SrHPO3·H2O (P21/c): calculated and measured properties

Volume: expt.: 11.58 Å³/atom (diffraction) | calculated: r2SCAN+rVV10 11.22 Å³/atom